Calculated properties

r2SCAN gives Ga3As2N5 in I-4m2 a density ρ of 5.466 g/cc, an average nearest-neighbor distance of 2.003 Å, a unit-cell parameter a of 3.291 Å, a cell parameter along the c axis of 24.06 Å and an As-site bond length averaged over the 4 nearest neighbours of 2.153 Å.

TPSS gives HfTi3O8 in Pmmm an average electron effective mass of 0.96 m_0.

PBEsol gives trigonal CdMgSe₃Zn in P3m1, no. 156 a calculated Eg (direct) of 0.832 eV.

SevenNet-0 (machine-learned potential) gives trigonal HfN₆Nb₂V₃ in P3m1, no. 156 (+1% [11-20] uniaxial strain) a strain-induced change in total energy of -15.61 meV per atom and a uniaxial stress (+ tensile, − compressive) of 1.634 GPa.

PET-OMat-S (machine-learned potential) predicts that tetragonal Cr₂O₄Zn in I4₁/amd, no. 141 (remark: doubtful) has an atomic volume of 10.9 Å³/atom. Experimentally, Cr2O4Zn (Fd-3m) has a volume of 10.32 Å³/atom (298 K, diffraction).

HSE06 gives W4S5Se3 in Pm (Pm order with 55% unlike pairs) (remark: doubtful: it includes the strain energy of another functional's geometry) an energy relative to the Pm ordering with 35% unlike pairs of -7.680 meV per atom.

SevenNet-0+D3(BJ) (machine-learned potential) predicts that trigonal Bi₄Sb₂SeTe₅ in P3m1, no. 156 has a VRH shear modulus G of 12.59 GPa, an E_VRH of 34.23 GPa, an elastic constant C11 of 64.08 GPa, an elastic constant C12 of 29.59 GPa, an elastic constant C13 of 34.22 GPa and an elastic constant C33 of 45.68 GPa.

PET-OMat-S (machine-learned potential) gives tetragonal Cd₂STe in P-4m2, no. 115 an atomic volume of 31.0 Å³/atom.

r2SCAN predicts that monoclinic CdSSeZn in Pm, no. 6 (+1% [010] uniaxial strain) has a directionally averaged hole effective mass (harmonic mean) of 0.340 m_0, a strain-induced change in total energy of 0.439 meV per atom and a uniaxial stress (+ tensile, − compressive) of 0.662 GPa.

PBE+D3 predicts that triclinic AlBP₂ in P1, no. 1 (Cm-ordered) has an E − E(P3m1 ordering) of -46.63 meV per atom.

PBE gives wurtzite CdS a frequency of the lowest Γ-point optical mode (negative values denote imaginary frequencies) of 44.58 cm-1.

WC predicts that NaCl-type ITl (+1% (001) biaxial strain) has an atomic volume of 40.9 Å³/atom. Experimentally, unstrained ITl (Pm-3m) has a volume of 36.99 Å³/atom (diffraction).

PBE gives Ga2PAs in P3m1 (remark: doubtful) a static k value of 14.5.

HSE06@PBE predicts that cubic Au₂S in Pn-3m, no. 224 has a calculated band gap of 2.57 eV.

SevenNet-0 (machine-learned potential) gives a sheet of Mo2S3Te (-3% biaxial strain in its plane) a strain-induced change in total energy of 25.83 meV per atom and an avg. in-plane σ2D (tension > 0) of -4.887 N/m.

revPBE gives LaNi2P2 in I4/mmm a DOS near EF (about ±0.2 eV) of 0.390 states/eV per atom.

PBEsol gives tetragonal Ca₂Cl₂CuO₂ in I4/mmm, no. 139 (+1.2% (001) biaxial strain) a (001) out-of-plane strain of -1.433 %.

PET-MAD-S 1.6 (machine-learned potential) predicts that tetragonal N₂NbZr in P4/mmm, no. 123 has an E_form of -1.52 eV per atom.

MACE-MPA-0 (machine-learned potential) gives B1 FNa (-1% [110] uniaxial strain) a strain-induced change in total energy of 0.277 meV per atom and a uniaxial stress (+ tensile, − compressive) of -0.669 GPa.

PBEsol predicts that Nb2W2As3P5 in Cm has an atomic volume of 15.9 Å³/atom.

PBEsol predicts that Cr2Nb2C3 in I4/mmm has an E_form of -0.11 eV per atom.

Stillinger-Weber (force field) predicts that rhombohedral CdS₂Zn in R3m, no. 160 (-1.5% biaxial (10-10) strain at constant perpendicular cell length) has a frequency of the lowest Γ-point optical mode (negative values denote imaginary frequencies) of 107.9 cm-1.

SevenNet-l3i5 (machine-learned potential) gives rhombohedral KNaNb₂O₆ in R3, no. 146 (remark: without LO-TO splitting) a highest phonon wavenumber at q = 0 (without LO–TO splitting) of 883 cm-1.

PBEsol predicts that cubic CrTe₂ in Pa-3, no. 205 (collinear AFM, moments changing sign from one (111) plane to the next) has a calculated band gap of 0.00 eV.

PBEsol predicts that Li2HfWO6 in P4/m has a VRH shear modulus G of 91.46 GPa, an E_VRH of 226.9 GPa, an elastic constant C11 of 224.7 GPa, an elastic constant C12 of 110.1 GPa and an elastic constant C13 of 48.14 GPa.

PET-OMat-S (machine-learned potential) gives GeFe2O4 in I-42m (remark: not the ground state; doubtful: it relaxed to a cell whose proportions differ from the given one's by over 8%) an elastic constant C44 of 29.60 GPa.

LDA gives TaSi5C5Sn in P3m1 a DOS near EF (about ±0.4 eV) of 0.275 states/eV per atom.

r2SCAN predicts that tetragonal Hf₂Se₈SnZr in I-42m, no. 121 has a directionally averaged hole effective mass (harmonic mean) of 0.494 m_0.

PBE predicts that γ-AlTi in P4/mmm, no. 123 has a unit-cell parameter a of 2.824 Å, a cell parameter along the c axis of 4.065 Å, a density ρ of 3.834 g/cc, an average nearest-neighbor distance of 2.824 Å, a minimum first-shell distance around Ti of 2.824 Å and a distance from titanium to the furthest atom in its first coordination sphere of 2.849 Å. In the lab, AlTi (tetragonal P4/mmm) shows a = 2.831, c = 4.067 Å (phase in multiphase Ta-doped Ti-Al alloy, XRD Rietveld refinement). In the lab, AlTi (γ, L1_0, P4/mmm) shows a density of 3.837 g/cm³.

PET-OMAD-S (machine-learned potential) predicts that hexagonal La₂O₃ (+4.5% [1-100]/[11-20] shear strain) has a strain-induced change in total energy of 10.68 meV per atom and a shear stress component of 3.109 GPa.

PBE predicts that alpha-Ti in P6₃/mmc, no. 194 has a DOS near EF (about ±0.2 eV) of 1.102 states/eV per atom and a mean magnitude of the group velocity on the Fermi surface of 2.706 10⁵ m/s.

PBEsol predicts that monoclinic Co₇Rh in C2/m, no. 12 (+1% [001] uniaxial strain) has a distance from cobalt to the furthest atom in its first coordination sphere of 2.555 Å and a mean transverse normal strain of -0.284 %.